{"formula": "HfSeTe", "case": "two-dimensional crystal", "xc": "HSE06", "ionization energy [eV]": 4.8}
{"formula": "gallium aluminum sulfide GaAlS3", "sg": "Cc", "xc": "PBE", "theoretical band gap [eV]": 2.3}
{"formula": "Cd2SeSO8", "sg": "Pm", "case": "+2% equibiaxial strain in (001)", "xc": "PBE", "average electron effective mass [mₑ]": 0.39}
{"formula": "GeSiO4", "sg": "Pmn2_1", "xc": "PBEsol", "average volume per atom [A^3/atom]": 9}
{"formula": "LiBaGaP2", "sg": "I-4m2", "case": "-2% uniaxial strain along [001]", "xc": "HSE06@PBE", "theoretical minimum direct band gap [eV]": 0.950}
{"formula": "HfTaO4", "sg": "Cmmm", "xc": "MACE-MPA-0 (machine-learned potential)", "bulk modulus B [GPa]": 223}
{"formula": "hexagonal FeTe", "sg": "P63/mmc", "case": "-0.5% uniaxial strain along [0001]", "xc": "PBEsol", "average volume per atom [A^3/atom]": 17, "lab value": "unstrained FeTe (P63/mmc): volume 17.67 Å³/atom (diffraction)"}
{"formula": "4H-silicon carbide", "case": "relaxed from P63mc polymorph 2", "xc": "AM05", "average volume per atom [A^3/atom]": 10, "lab value": "SiC (51-layer polytype, R3m): volume 10.34 Å³/atom (diffraction)"}
{"formula": "intermetallic TaW2Mo3", "sg": "Pm", "case": "ε_[100] = -1.5%, uniaxial", "xc": "PET-MAD-S 1.6 (machine-learned potential)", "strain energy Es [meV/atom]": 3.036, "σ (uniaxial, tension positive) [GPa]": -4.100}
{"formula": "W (tungsten)", "xc": "LDA", "bulk modulus B [GPa]": 341, "lab value": "bulk modulus 311 GPa (bcc)"}
{"formula": "indium gallium aluminum nitride In3GaAl2N6", "sg": "Cm", "case": "+1% equibiaxial strain in (100)", "xc": "PBE+D3", "theoretical band gap [eV]": 0.8}
{"formula": "TiSiO4 (titanium orthosilicate)", "sg": "F-43m", "xc": "HSE06+D3(BJ)", "theoretical band gap [eV]": 5.9}
{"formula": "titanium cobalt chloride TiCoCl6", "sg": "R3", "xc": "LDA", "net magnetic moment μ [Bohr magnetons per atom]": 0.4}
{"formula": "ZnMn2O4 (zinc manganite)", "sg": "Imma", "xc": "MS2", "maximum spin magnetic moment on a single atom [μB]": 4.192}
{"formula": "intermetallic NiFe", "sg": "R-3m", "xc": "vdW-DF2", "net magnetic moment μ [Bohr magnetons per atom]": 1.7, "lab value": "NiFe (alloy, Fm-3m): saturation moment per atom 1.64 μB (magnetic induction)"}
{"formula": "RhRu2Al3", "sg": "P-3m1", "xc": "RPBE", "average volume per atom [A^3/atom]": 14}
{"formula": "calcium gallium oxide CaGa4O7", "sg": "C2/c", "case": "ε_[001] = -2%, uniaxial", "xc": "PBE", "strain energy Es [meV/atom]": 2.615, "σ (uniaxial, tension positive) [GPa]": -2.776}
{"formula": "SnGe3Si2N8", "sg": "Pm", "xc": "PET-OMat-S (machine-learned potential)", "modulus of rigidity (Hill average) [GPa]": 72.74, "isotropic Young's modulus in the Voigt–Reuss–Hill (VRH) scheme [GPa]": 185.9, "Poisson's ratio (Voigt–Reuss–Hill average)": 0.278, "Vickers hardness (empirical model) [GPa]": 10.98, "vL (polycrystal) [km/s]": 7.042, "transverse sound velocity vt of the polycrystalline aggregate [km/s]": 3.906}
{"formula": "Cr2Ag6O8BrCl", "sg": "P4mm", "xc": "PBE0", "theoretical minimum direct band gap [eV]": 2.856}
{"formula": "VNbO4", "sg": "Cmmm", "xc": "LDA", "net magnetic moment μ [Bohr magnetons per atom]": 0.3}
{"formula": "cubic K3ScF6", "sg": "Fm-3m", "xc": "PBEsol", "theoretical band gap [eV]": 6.3}
{"formula": "WS2 (tungsten disulfide)", "case": "two-dimensional crystal, uniaxial ε = +4.5% along the shortest lattice translation", "xc": "PBE", "EA [eV]": 4.2}
{"formula": "ZrTiO4", "sg": "Cmmm", "case": "+1.5% uniaxial strain along [001], other dimensions held", "xc": "rigid-ion Morse (force field)", "lowest zone-center optical phonon frequency (negative if imaginary) [cm^-1]": 178.9}
{"formula": "HgZn5Se5Te", "sg": "P3m1", "xc": "PET-OMat-S (machine-learned potential)", "remark": "without LO-TO splitting", "ω_max(Γ) [cm^-1]": 223}
{"formula": "ZnCl2 (zinc chloride)", "sg": "R-3m", "xc": "GW (G0W0@PBE)", "theoretical band gap [eV]": 6.3}
{"formula": "HfZr2SiO8", "sg": "Cm", "xc": "r2SCAN", "remark": "doubtful", "reciprocal of the direction-averaged inverse hole effective mass [mₑ]": 5.558}
{"formula": "LiAsSe2", "sg": "C2/m", "case": "initialized in the C2/m phase", "xc": "GW (G0W0@PBEsol)", "remark": "doubtful: the step to a band edge, which was taken from another method's bands, may not hold here", "theoretical band gap [eV]": 0.2, "lab value": "LiAsSe2 (Cc): band gap 1.06 eV (powder)"}
{"formula": "CdHgSeTe", "sg": "Pmm2", "xc": "PBEsol", "remark": "without LO-TO splitting", "ω_max(Γ) [cm^-1]": 171}
{"formula": "SbIn2Bi3", "sg": "P-6m2", "case": "+1.5% biaxial strain in the (10-10) plane", "xc": "PBE", "mean in-plane normal stress in the tension-positive convention [GPa]": 0.500}
{"formula": "wurtzite indium arsenide", "xc": "PET-MAD-S 1.6+D3(BJ) (machine-learned potential)", "second-order elastic constant C44 [GPa]": 21.82, "Poisson's ratio (Voigt–Reuss–Hill average)": 0.304, "Vickers hardness (empirical model) [GPa]": 3.959, "vL (polycrystal) [km/s]": 4.069, "transverse sound velocity vt of the polycrystalline aggregate [km/s]": 2.158, "θD^el [K]": 236.5, "lab value": "InAs (F-43m): Poisson's ratio 0.3, longitudinal speed of sound 4.35 km/s, transverse speed of sound 2.35 km/s; InAs (sphalerite, F-43m): Debye temperature 262 K (0 K); InAs (zinc blende, F-43m): microindentation hardness 3.24 GPa (20 g load, PMT-3 microhardness tester)"}
{"formula": "tungsten molybdenum sulfide W3MoS8", "sg": "Imm2", "case": "ε_[100] = +1%, uniaxial", "xc": "MACE-MPA-0+D3(BJ) (machine-learned potential)", "average volume per atom [A^3/atom]": 18}
{"formula": "WMoSe4", "sg": "P-6m2", "case": "+2.4% biaxial strain in the (0001) plane, other dimensions held", "xc": "PBE+D3(BJ)", "average distance from each atom to its closest neighbor [Å]": 2.549, "shortest center-to-vertex distance in the W coordination polyhedron [Å]": 2.552, "maximum first-shell W–neighbour separation r_max [Å]": 2.552}